TiMoS₂Te₂ [P6̄m2, no. 187]
functional: rev-vdW-DF2
net magnetic moment μ: 0.03 μB per atom

Nb3PtO8 [Cm]
functional: HSE06 hybrid DFT
density of states N(E) averaged over approximately EF ± 0.4 eV: 0.228 states/eV per atom

ScAgSnS4 [Imma]
functional: r2SCAN+D3(BJ)-ATM
ΔHf: -1.12 eV atom⁻¹

ordered Rb₀.₈K₀.₂H [R3̄m, no. 166]
functional: SevenNet-0 (machine-learned potential)
remark: without LO-TO splitting
highest-frequency Γ mode without LO–TO splitting: 580 1/cm

Sn₂AgPdCa [I4̄m2, no. 119]
functional: DFT (PBEsol)
ΔHf: -0.47 eV atom⁻¹

C₅H₁₃O₃P [P2₁/c, no. 14], external pressure of 1 GPa
functional: r2SCAN+D3(BJ)
CBM effective mass: 0.66 m_0

SnPbSr₄S₆ [C2/m, no. 12]
functional: r2SCAN meta-GGA
⟨d⟩ from the Pb site to its 6 NNs: 3.022 Å

PbTi₄N₂ [Cmcm, no. 63]
functional: DFT (PBEsol)
density of states N(E) averaged over approximately EF ± 0.4 eV: 0.536 states/eV per atom

V2Se5 [Pmmn]
functional: HSE06+D3
E_onset (α = 10 μm⁻¹): 1.368 eV
optical reflectance for 589 nm light: 27.69 %
real refractive index (589 nm): 2.921
extinction coefficient at 589 nm: 0.885
real refractive index (193 nm): 1.278
extinction coefficient at 193 nm: 1.315

B₂NP, free-standing 2D crystal
functional: HSE06 hybrid DFT
conduction band minimum below the vacuum level: 3.34 eV

BiO₂ [C2/c, no. 15], -3% equibiaxial strain in (100)
functional: DFT (PBEsol)
CBM effective mass: 0.59 m_0

Gd2O3 [P63/mmc]
functional: LC-ωPBE
stiffness matrix element C44: 61.43 GPa
maximum atom-resolved spin moment: 6.930 Bohr magnetons
isotropic Poisson ratio (VRH): 0.318
longitudinal wave velocity of the polycrystalline aggregate: 5.360 km/s
speed of sound (shear waves, polycrystal): 2.768 km/s
Debye temperature from elastic constants: 366.2 K
measured: Gd2O3 (C2/m): Debye temperature = 362 K (polycrystal, from elastic constants, sonic resonance); Gd2O3 (cubic, Ia-3): Poisson's ratio = 0.276 (293 K)